Cs2Pt3Se4 in #69 / r2SCAN+rVV10 / lattice thermal conductivity along the most conductive direction at 300 K (BTE, r2SCAN): 2.89 W/m·K
antiperovskite Ba3SnO / r2SCAN+rVV10 / bandwidth of hyperbolic dispersion: 0.00 eV / chroma: 8 / perceptual lightness L*: 68.9 / color coordinate a*: -2 / CIELAB yellow-blue coordinate b*: 8 / solar absorptance of a flat surface: 62 %
CsTl4Sb2 in #166 / r2SCAN+rVV10 / degree of current spin polarization (negative when minority-spin dominated): 0.00 % / root mean square Fermi velocity: 6.15 10⁵ m/s / minimum plasma frequency over all directions: 1.20 eV / ρ0λ: 28.6 10⁻¹⁶ Ω m² / best-axis ρλ product: 20.5 10⁻¹⁶ Ω m² / highest ρλ among the transport axes: 138.3 10⁻¹⁶ Ω m²
Rb2VO3 in #63 / r2SCAN+U / calculated Eg^dir: 1.95 eV
Sr2NiWO6 in I4/m, (100) surface / r2SCAN / valence band maximum below the vacuum level: 5.7 eV
Sc2GeO5 in #15 / HSE06 / calculated E_gap: 6.2 eV
BeSnP2 in I-42d / AMSET without the carriers' screening of phonons (r2SCAN's bands fitted to HSE06's, with spin-orbit coupling) / μh (AMSET, 900 K): 56 cm²/(V s) / maximum p-type power factor at 900 K from AMSET: 62.4 μW/(cm K²) / Seebeck coefficient calculated with AMSET at 900 K and a hole concentration of 10¹⁹ cm⁻³: 462 uV/K / ZT_max (p-type, T = 900 K, κph assumed): 1.85 / AMSET-calculated p-type mobility at 900 K along the axis with the second-highest mobility: 57 cm²/(V s) / polar optical phonon scattering rate of holes in the pure crystal at 900 K: 60.9 per ps
Ag2BeSiSe4 in I-4 / HSE06 / ε∞: 6.42 / frequency of the softest optical mode at the Brillouin-zone center: 33 cm-1 / highest phonon frequency at Γ with the non-analytical term correction: 498 cm-1
Sr3Sb4O12 in Im-3m / r2SCAN / degree of current spin polarization (negative when minority-spin dominated): 0.00 % / minimum plasma frequency over all directions: 3.20 eV / plasma frequency maximized over polarization directions: 3.20 eV / ρ0λ: 43.4 10⁻¹⁶ Ω m² / best-axis ρλ product: 43.4 10⁻¹⁶ Ω m² / highest ρλ among the transport axes: 43.4 10⁻¹⁶ Ω m²
Cu2HgGeSeS3(001) surface in #8 / r2SCAN (remark: may be polar) / surface energy γ: 0.8 J m-2
ScTaB4 in #71 / r2SCAN / shear modulus μ: 257 GPa / modulus of elasticity: 580 GPa
α-quartz BeF2 in #152 / rev-vdW-DF2 / mean atomic volume: 11 Å³ per atom [experiment: volume 11.21 Å³/atom (100 K, diffraction)]
Zn2SnSiAs4 in #82 / HSE06 / calculated E_gap: 1.4 eV
SbTe2 in P-3m1 / r2SCAN+rVV10, from the Fermi surface / average Drude plasma frequency: 4.89 eV
Cu2ZnSiS4 in Pc / r2SCAN / lattice thermal conductivity along the most conductive direction at 300 K (BTE, r2SCAN): 6.75 W/m·K
Nd2MgO4 in #62 / r2SCAN (remark: 4f moments left out) / magnetic moment: 0.0 μB/atom
Ho2Ni2Al(013) surface in #71, spin polarization neglected / r2SCAN / surface energy γ: 1.5 J m-2
NaMg4Ag5 in #123 / r2SCAN / mean atomic volume: 19 Å³ per atom
AgCu2PS4(230) surface in #31 / r2SCAN (remark: perhaps lowered by a distortion) / surface energy γ: 0.3 J m-2
Ti2Pd3Pt3 in #194 / r2SCAN / K0: 229 GPa
Zr3O in Cmmm / phonons alone in r2SCAN, at 300 K / r2SCAN electron mean free path at 300 K, including any spin-orbit correction: 7.3 nm / intrinsic (phonon-limited) resistivity ρ at 300 K: 25.26 μΩ cm
Sc4FeAl3(211) surface in #229 / r2SCAN / surface energy γ: 1.6 J m-2
Nb2Pd3Se8 in #55 / AMSET without the carriers' screening of phonons (r2SCAN's bands fitted to HSE06's, with spin-orbit coupling) / μh (AMSET, 300 K): 37 cm²/(V s) / maximum p-type power factor at 300 K from AMSET: 14.2 μW/(cm K²) / Seebeck coefficient calculated with AMSET at 300 K and a hole concentration of 10¹⁹ cm⁻³: 419 uV/K / ZT_max (p-type, T = 300 K, κph assumed): 0.36 / AMSET-calculated p-type mobility at 300 K along the axis with the second-highest mobility: 36 cm²/(V s) / polar optical phonon scattering rate of holes in the pure crystal at 300 K: 26.6 per ps
MgZnTeSe in #160 / r2SCAN+rVV10 / Debye sound velocity: 2.33 km/s / maximum sound velocity over all directions: 4.46 km/s / lowest elastic wave velocity along any direction: 1.62 km/s / polycrystalline specific acoustic impedance ρv_L: 18.6 MRayl / Cahill minimum thermal conductivity κ_min at 300 K: 0.49 W/m·K
CaY in #166 / r2SCAN / ρ(300 K) for 8 nm × 8 nm wire (r2SCAN, SOC-corrected where applicable): 111.5 μΩ cm / Drude transport lifetime τtr at T = 300 K: 11.8 fs / phonon contribution to the resistivity at 77 K from Ziman's formula with the r2SCAN functional and any spin-orbit coupling (SOC) correction: 19.23 μΩ cm / unscreened plasma frequency ωp from the r²SCAN functional: 2.07 eV / temperature coefficient of the phonon-limited resistivity at 300 K (r2SCAN, with any spin-orbit correction): 0.346 % per K / ratio of worst-direction to best-direction resistivity in r2SCAN, after any SOC correction: 2.28
Ca5Ge3F in #140 / HSE06 / calculated E_gap: 0.0 eV
IrIn2 in Fddd / r2SCAN / D_calc: 11.69 g/cm^3 / E_hull (compound itself excluded from the hull): 29 meV atom⁻¹ / cohesive energy per atom: 4.23 eV/atom / Fermi-level density of states: 0.49 per eV per atom
LaCuSi in P63/mmc, wavelength: 633, thickness: 10 / PBEsol / CIELAB yellow-blue coordinate b*: -2 / chroma: 3 / solar absorptance of a flat surface: 50 % / visible light transmittance of a film 10 nm thick: 34 % / bandwidth of hyperbolic dispersion: 0.00 eV / reflectance difference between polarizations at 633 nm: 0 points
BaSn3O4 in #190 / r2SCAN+rVV10 / D_calc: 6.10 g/cm^3 / cohesive energy per atom: 4.92 eV/atom
Sr2AmZrO6 in P4/mmm / HSE06 / calculated Eg^dir: 2.74 eV
ZrMoGe in #62 / r2SCAN / D_calc: 8.23 g/cm^3 / E_hull (compound itself excluded from the hull): -31 meV atom⁻¹ / cohesive energy per atom: 5.72 eV/atom / Fermi-level density of states: 0.40 per eV per atom
CuInSiS4 in #82, temperature: 300 / r2SCAN / κL,c(300 K) from DFT (r2SCAN) + phonon BTE: 9.55 W/m·K